| crystal | space group | case | functional | result | experiment |
|---|---|---|---|---|---|
| ordered Mg₀.₂Cd₀.₈S | No. 82 | - | HSE | lattice constant a 9.232 Å; lattice parameter c 5.840 Å; calculated density 4.232 g/cc; nearest-neighbor distance averaged over all atoms 2.500 Å; mean interatomic distance between sulfur and its 4 nearest neighbouring atoms 2.529 Å | - |
| AlZnZr₂ | No. 47 | - | r²SCAN | lattice constant a 3.035 Å; lattice parameter b 4.016 Å; lattice parameter c 6.165 Å; calculated density 6.074 g/cc; nearest-neighbor distance averaged over all atoms 2.947 Å | - |
| RbK₃Ge₂As₄ | No. 8 | uniaxially strained by +2% along [100] | r²SCAN | lattice constant a 15.57 Å; lattice parameter b 6.573 Å; lattice parameter c 7.108 Å; calculated density 3.361 g/cc; nearest-neighbor distance averaged over all atoms 2.867 Å; smallest first-neighbour distance of rubidium 3.509 Å | - |
| ZrCs₂Cl₆ | No. 164 | uniaxially strained by +1% along [1-100] | HSE | lattice constant a 7.466 Å; lattice parameter c 6.220 Å; calculated density 3.172 g/cc; nearest-neighbor distance averaged over all atoms 2.746 Å; smallest first-neighbour distance of zirconium 2.471 Å; maximum first-shell Zr–neighbour separation r_max 2.474 Å | unstrained ZrCs2Cl6 (cubic, Fm-3m): density = 3.33 g/cm³ |
| C54 TiGe₂ | No. 70 | +0.5% (001) biaxial strain | r²SCAN | lattice constant a 5.071 Å; lattice parameter b 8.668 Å; lattice parameter c 8.715 Å; calculated density 6.698 g/cc; nearest-neighbor distance averaged over all atoms 2.616 Å; smallest first-neighbour distance of germanium 2.616 Å | TiGe2 (Fddd): a = 8.618, b = 5.037, c = 8.796 Å (powder XRD, on the paper's own axes); unstrained TiGe2 (TiSi2 type, Fddd): density = 6.69 g/cm³ (X-ray) |
| SnInAlSrO₆ | No. 146 | -2% (11-20) biaxial strain | r²SCAN | lattice constant a 5.247 Å; lattice parameter c 17.36 Å; calculated density 5.266 g/cc; nearest-neighbor distance averaged over all atoms 2.018 Å; smallest first-neighbour distance of indium 2.077 Å; maximum first-shell In–neighbour separation r_max 2.313 Å | - |
| PtMnO₄ | No. 109 | - | r²SCAN | lattice constant a 6.322 Å; lattice parameter c 6.024 Å; calculated density 8.662 g/cc; nearest-neighbor distance averaged over all atoms 1.897 Å | - |
| Al₂GaBN₄ | No. 82 | 3 GPa | r²SCAN | lattice constant a 4.213 Å; lattice parameter c 8.349 Å; calculated density 4.269 g/cc; nearest-neighbor distance averaged over all atoms 1.723 Å; smallest first-neighbour distance of nitrogen 1.620 Å; maximum first-shell N–neighbour separation r_max 1.620 Å | - |
| LaPt5 | Cmmm | - | GGA-PBEsol | lattice constant a 5.378 Å; lattice parameter b 9.308 Å; lattice parameter c 4.375 Å; calculated density 16.90 g/cc; nearest-neighbor distance averaged over all atoms 2.752 Å; mean interatomic distance between lanthanum and its 18 nearest neighbouring atoms 3.345 Å | - |
| ordered CdSe₀.₅Te₀.₅ | No. 160 | - | r²SCAN | lattice constant a 4.489 Å; lattice parameter c 43.95 Å; calculated density 5.605 g/cc; nearest-neighbor distance averaged over all atoms 2.717 Å | - |
| Zn2CdHgS3Se | Pm | -2.4% biaxial strain in the (001) plane | HSE | lattice constant a 6.488 Å; lattice parameter b 3.916 Å; lattice parameter c 7.205 Å; calculated density 5.615 g/cc; nearest-neighbor distance averaged over all atoms 2.403 Å; smallest first-neighbour distance of cadmium 2.528 Å | - |
| Zn2Mg2SeTe3 | R3m | +2% uniaxial strain along [11-20] | HSE | lattice constant a 4.362 Å; lattice parameter c 42.78 Å; calculated density 4.471 g/cc; nearest-neighbor distance averaged over all atoms 2.633 Å; smallest first-neighbour distance of selenium 2.479 Å; maximum first-shell Se–neighbour separation r_max 2.641 Å | - |
| W₂Ta₅ | No. 166 | - | r²SCAN | lattice constant a 4.631 Å; lattice parameter c 19.60 Å; calculated density 17.41 g/cc; nearest-neighbor distance averaged over all atoms 2.744 Å | - |
| Al₂NP | No. 160 | -3% (0001) biaxial strain | r²SCAN | lattice constant a 3.354 Å; lattice parameter c 17.60 Å; calculated density 2.875 g/cc; nearest-neighbor distance averaged over all atoms 2.006 Å; smallest first-neighbour distance of phosphorus 2.224 Å; maximum first-shell P–neighbour separation r_max 2.334 Å | - |
| TaIrCuAl | F-43m | - | r²SCAN | lattice constant a 6.157 Å; calculated density 13.20 g/cc; nearest-neighbor distance averaged over all atoms 2.666 Å | - |
| chalcopyrite ZnSiN₂ | - | +1.2% (001) biaxial strain | r²SCAN | lattice constant a 4.497 Å; lattice parameter c 8.189 Å; calculated density 4.872 g/cc; nearest-neighbor distance averaged over all atoms 1.826 Å; smallest first-neighbour distance of silicon 1.749 Å; maximum first-shell Si–neighbour separation r_max 1.749 Å | - |